Computed values

SevenNet-0 (machine-learned potential) run on HfGeO4 [P-4m2] finished: enthalpy of formation = -2.38 eV per atom
EAM (force field) run on MoAl2 [Fm-3m, #225] (remark: without LO-TO splitting) finished: top zone-centre optical mode = 178 cm⁻¹
Tersoff (force field) run on wurtzite SiGe [P63mc], +1.2% biaxial strain in the (0001) plane finished: strain energy Es = 3.766 meV atom⁻¹, direction-averaged in-plane stress σip (positive for tension) = 2.322 GPa
DFT (PBE) run on cubic perovskite MgKH3 finished: V/N = 13.0 Å^3/atom [measured: volume 13.04 Å³/atom (diffraction)]